Computed values

YMnO3 [P63cm] was studied in BLYP, where its V/N equals 13 Å³/atom. As measured, YMnO3 (P63cm) has a volume of 12.37 Å³/atom (180 K, diffraction). Ca$_2$CuO$_3$ (dicalcium cuprate) [Immm, no. 71] was studied in r2SCAN+rVV10, where its V/N equals 12 Å³/atom. Experiment gives it a volume of 12.56 Å³/atom (diffraction). double perovskite barium nickel tungstate was studied in HSE, where its V/N equals 13 Å³/atom. Experimentally, it has a volume of 13.12 Å³/atom (diffraction). Within BLYP, ICl (iodine monochloride) [P2$_1$/c, no. 14] (remark: it relaxed far from the starting structure) is found to have a V/N of 148 Å³/atom. Experiment gives ICl (P21/c) a volume of 35.72 Å³/atom (diffraction). Within PET-OMat (a learned potential that was trained on PBE), at its own relaxed structure and not DFT's, monoclinic samarium oxide is found to have a V/N of 15 Å³/atom. Experiment gives it a volume of 14.97 Å³/atom (diffraction). YNi$_2$B$_2$C (yttrium nickel borocarbide) [I4/mmm, no. 139] was studied in r2SCAN+rVV10, where its V/N equals 11 Å³/atom. ScCl$_3$ (scandium chloride) [R$\bar{3}$, no. 148] was studied in r2SCAN+D3, where its V/N equals 26 Å³/atom. Experiment gives it a volume of 26.11 Å³/atom (293 K, diffraction). Within MACE-MPA-0 (a learned potential that was trained on PBE), at its own relaxed structure and not DFT's, orthorhombic barium hydride is found to have a V/N of 18 Å³/atom. Experiment gives BaH2 (Pnma) a volume of 18.54 Å³/atom (diffraction). Within r²SCAN, BaV$_2$O$_6$·H$_2$O [P2$_1$2$_1$2$_1$, no. 19] is found to have a V/N of 14 Å³/atom. cubic tantalum nitride was studied in HSE, where its V/N equals 11 Å³/atom. When TaN (P6/mmm) is measured, the volume is 11.31 Å³/atom (diffraction). Within rVV10, GdRh$_2$Si$_2$ [I4/mmm, no. 139] is found to have a V/N of 17 Å³/atom. Within r²SCAN, Bi$_3$(TeO$_6$)(BO$_3$) [P6$_3$, no. 173] is found to have a V/N of 14 Å³/atom. Experimentally, it has a volume of 13.97 Å³/atom (293 K, diffraction). tetragonal dimanganese boride [I4/mcm, no. 140] was studied in PBE+D3, where its V/N equals 9 Å³/atom. As measured, it has a volume of 9.29 Å³/atom (diffraction). Within BLYP, YbAgGe [P-62m] is found to have a V/N of 23 Å³/atom. In the lab, it shows a volume of 19.81 Å³/atom (diffraction). half-Heusler MnIrSn was studied in revPBE, where its V/N equals 20 Å³/atom. As measured, MnIrSn (F-43m) has a volume of 19.69 Å³/atom (diffraction). TmPt2 [Fd-3m] was studied in HSE06+D3, where its V/N equals 17 Å³/atom. As measured, it has a volume of 17.97 Å³/atom (diffraction). CsCl-type HfRh was studied in GGA-PBEsol, where its V/N equals 17 Å³/atom. Measurements on it find a volume of 16.80 Å³/atom (diffraction). Within revPBE, Eu$_2$W$_3$O$_{12}$ (europium(III) tungstate) [C2/c, no. 15] is found to have a V/N of 15 Å³/atom. As measured, it has a volume of 13.89 Å³/atom (diffraction). Within rev-vdW-DF2, CsIO$_3$ (cesium iodate) [R3m, no. 160] is found to have a V/N of 20 Å³/atom. As measured, it has a volume of 20.37 Å³/atom (296 K, diffraction). Within revPBE, defect chalcopyrite mercury gallium selenide is found to have a V/N of 28 Å³/atom. Within r2SCAN+rVV10, NdScO$_3$ (neodymium scandate) [Pnma, no. 62] is found to have a V/N of 13 Å³/atom. In the lab, it shows a volume of 12.91 Å³/atom (diffraction). Within BEEF-vdW, AuBe5-type ZrNi5 [F-43m] is found to have a V/N of 13 Å³/atom. Within optB86b-vdW, buetschliite (K$_2$Ca(CO$_3$)$_2$) is found to have a V/N of 14 Å³/atom. Experiment gives it a volume of 13.76 Å³/atom (diffraction). FeB-type MnB [Pnma] was studied in AM05, where its V/N equals 8 Å³/atom. When it is measured, the volume is 8.58 Å³/atom (diffraction). α-PdSn$_2$ was studied in HSE, where its V/N equals 22 Å³/atom. When PdSn2 (I41/acd) is measured, the volume is 21.37 Å³/atom (diffraction). BaAl$_4$Se$_7$ [Pc, no. 7] was studied in r²SCAN, where its V/N equals 27 Å³/atom. Experimentally, it has a volume of 25.32 Å³/atom (93 K, diffraction). SrAl2O4 [P21] was studied in HSE06+D3, where its V/N equals 13 Å³/atom. As measured, SrAl2O4 (P21) has a volume of 13.71 Å³/atom (diffraction). hexagonal Laves phase TaFe$_2$ was studied in LAK, where its V/N equals 14 Å³/atom. luberoite (Pt$_5$Se$_4$) was studied in optB86b-vdW, where its V/N equals 19 Å³/atom. When it is measured, the volume is 18.35 Å³/atom (diffraction). blythite (Mn$_5$Si$_3$O$_{12}$) was studied in BEEF-vdW, where its V/N equals 11 Å³/atom. As measured, it has a volume of 10.40 Å³/atom (diffraction). Within r2SCAN+rVV10, Th2Se5 [Pbcn] is found to have a V/N of 24 Å³/atom. When it is measured, the volume is 24.07 Å³/atom (diffraction). NaCl-type lutetium nitride was studied in r2SCAN+rVV10, where its V/N equals 13 Å³/atom. In experiments on LuN (Fm-3m), the volume is 13.53 Å³/atom (diffraction).